DFT results

Formula	Space group	Case	measured	Functional	Remark	Result
Bi2As4SeTe8	Cm	-	-	PBE0@PBE	-	theoretical direct gap E<sub>g</sub>,dir 1.190 eV
cubic GaAl<sub>3</sub>N<sub>4</sub>	P-43m	-1.6% (001) biaxial strain	GaAl3N4 (alloy, P63mc): band gap 5.2 eV (film, doped, 295 K, photoluminescence)	HSE06@PBE	-	theoretical direct gap E<sub>g</sub>,dir 4.601 eV
ZnSe	Fm-3m	-	ZnSe (F-43m): shear modulus 29 GPa (polycrystal, 298 K), Young's modulus 67 GPa (polycrystal, standard CVD), Poisson's ratio 0.28 (polycrystal, CVD)	PET-OMat-S (machine-learned potential)	-	G<sub>Hill</sub> 32.72 GPa; Hill-averaged Young's modulus 86.10 GPa; C<sub>11</sub> 125.2 GPa; C<sub>12</sub> 54.34 GPa; C<sub>44</sub> 31.03 GPa; ν<sub>VRH</sub> 0.316
MgZn2-type ScOs<sub>2</sub>	-	uniaxial [1-100] strain of +1%	-	DFT-r2SCAN	-	DOS near E<sub>F</sub> (about ±0.4 eV) 0.849 states/eV per atom
trigonal Au<sub>2</sub>ClI	P3m1	-	-	PBE0	-	theoretical energy gap 0.37 eV
rhombohedral AlInO<sub>3</sub>	R-3c	lattice parameters set to ScInO<sub>3</sub> values	-	DFT-r2SCAN	-	electron effective mass 0.21 m_e
Ti4Co7Si6	Im-3m	-	-	MACE-MPA-0 (machine-learned potential)	without LO-TO splitting	highest phonon wavenumber at q = 0 (without LO–TO splitting) 415 cm⁻¹
S2SiO6	P21/c	-	-	SevenNet-l3i5 (machine-learned potential)	without LO-TO splitting	highest phonon wavenumber at q = 0 (without LO–TO splitting) 945 cm⁻¹